First-principles data

When InZr2N3 (space group P2_1/m) is calculated with r2SCAN meta-GGA, the D_calc is 5.97 g/cc and the cohesive energy per atom is 6.00 eV per atom. We ran r2SCAN meta-GGA on PbSbF7 (space group P-1) (metal: Li) and found that its lower limit of the electrochemical stability window vs. Li is 3.79 V and its first-step Li uptake capacity is 39 mAh/g. When MgMnSiO4 (space group Pnma) is calculated with r2SCAN+U, the magnetization M is 0.00 μB per atom. When Li2Ta7C6N2 (space group P-3m1) is calculated with r2SCAN meta-GGA, the heat of formation is -0.78 eV per atom. We ran r2SCAN+rVV10 on 1T-CrTe2 (remark: the magnetic order is undecided) and found that its maximum local magnetic moment is 2.96 μ_B, its magnetisation μ0M is 0.38 T, its abs((N_↑ − N_↓)/(N_↑ + N_↓)) at EF is 29 % and its ferromagnetic stabilization energy relative to the lowest competing magnetic order is 2 meV per magnetic atom. Experiment gives it a saturation moment per atom of 0.5667 μB. When Fe2PtSi (210) (space group F-43m) is calculated with r2SCAN meta-GGA, the workfunction is 4.33 eV. We ran HSE06 hybrid DFT on Sr2MnTiO6 (space group P4/mbm) and found that its computed min. direct gap is 1.82 eV. When BaZnSi (space group P63/mmc) is calculated with r2SCAN meta-GGA, the cell volume per atom is 26.9 A^3/atom. Experimentally, it has a volume of 26.90 Å³/atom (diffraction). When As2S9 (space group R32) is calculated with r2SCAN meta-GGA, the D_calc is 1.79 g/cc, the decomposition energy (negative if stable) is 45 meV/atom and the cohesive energy per atom is 2.97 eV per atom. When MgTi6TaN8 (space group Fm-3m) is calculated with revTPSS, the D_calc is 6.49 g/cc and the density of states at the Fermi level is 0.40 per eV per atom. We ran r2SCAN+rVV10 on KHf4Cu2Si4P2Se2F (space group I4/mmm) and found that its heat of formation is -1.12 eV per atom. We ran r2SCAN+D4 on ZnTa2F12 (space group R-3) and found that its D_calc is 5.36 g/cc and its decomposition energy (negative if stable) is -32 meV/atom. When Nb2AlC MAX phase (space group P63/mmc) is calculated with r2SCAN meta-GGA, the bulk modulus B0 is 186 GPa. When Nb2AlC (P63/mmc) is measured, the bulk modulus is 208 GPa (anvil cell compression). When Ir4B3 (space group Immm) is calculated with r2SCAN meta-GGA, the cell volume per atom is 11.7 A^3/atom. We ran r2SCAN meta-GGA on Li3CuMgBeAl4Se2S8 (space group P1) and found that its cell volume per atom is 19.8 A^3/atom. When Mn2Ir3Au2 (001) (space group I4/mmm) is calculated with r2SCAN meta-GGA, the r2SCAN energy change on adsorption of H2O without dissociation is -0.21 eV. We ran r2SCAN meta-GGA on the (041) surface of VW (space group Cmmm) and found that its workfunction is 3.93 eV. We ran the study of doping limits (r2SCAN, against HSE06's band edges) on TlAl3Mo3O11 (space group P63mc) and found that its p-type doping limit relative to the valence band maximum is 0.33 eV and its depth of the n-type pinning level below the bottom of the conduction band is -0.11 eV. When Cu3O4 (100) (space group Cmmm) is calculated with r2SCAN+U+rVV10, the workfunction is 6.74 eV. We ran r2SCAN meta-GGA on the (121) surface of ScAlGeO5 (space group Pbam) and found that its surface energy γ is 1.31 J m⁻². We ran r2SCAN meta-GGA on SrAcAlTiO6 (space group F-43m) and found that its heat of formation is -3.54 eV per atom. We ran the study of a defect (r2SCAN, against HSE06's band edges, with one trapped carrier's self-interaction removed) on a selenium dopant on an iodine site in KCa4P2I3 (space group R-3m) and found that its E_f(defect) at EF = (EV + EC)/2 for the most favorable chemical potentials is 0.50 eV. We ran r2SCAN meta-GGA on Sc2Zr2N3 (001) (space group C2/m) and found that its workfunction is 3.50 eV. When CaMoO4 (space group Ia-3d) is calculated with r2SCAN+U, the bulk modulus B0 is 54 GPa. As measured, CaMoO4 (tetragonal, I41/a) has a bulk modulus of 80.17 GPa (single crystal, 298 K, Hill average of single-crystal constants, adiabatic, ultrasonic pulse). We ran r2SCAN+U on KLuCu3Ni3(P2O7)4 (space group P2) and found that its shear modulus of elasticity is 50 GPa and its elastic modulus (E) is 130 GPa. We ran r2SCAN+U on a neutral cobalt vacancy defect in Co2VF6 (space group P4_2/mnm) and found that its net moment change per monovacancy (ΔM_vac) is 2.45 μ_B. We ran r2SCAN meta-GGA on Na3SbO4 (space group P2/c) and found that its D_calc is 4.36 g/cc, its decomposition energy (negative if stable) is -95 meV/atom and its cohesive energy per atom is 3.97 eV per atom. We ran r2SCAN+rVV10 on KNa3Pb4Te2Se4 (space group R-3m) and found that its shear modulus of elasticity is 15 GPa and its elastic modulus (E) is 39 GPa. We ran HSE06 hybrid DFT on Mg4CdO5 (space group I4/m) and found that its heat of formation is -2.38 eV per atom. When La2IrAg (space group P2_1/m) is calculated with r2SCAN meta-GGA, the shear modulus of elasticity is 16 GPa and the elastic modulus (E) is 45 GPa. We ran r2SCAN meta-GGA on ZnV2O6 (space group P-1) and found that its bulk modulus B0 is 97 GPa. Measurements on ZnV2O6 (monoclinic ambient phase, C2/m) find a bulk modulus of 129 GPa (300 K, high-pressure synchrotron powder XRD). We ran r2SCAN meta-GGA on BaTb2Se4 (space group Pnma) (remark: 4f levels left out) and found that its computed band gap is 1.77 eV.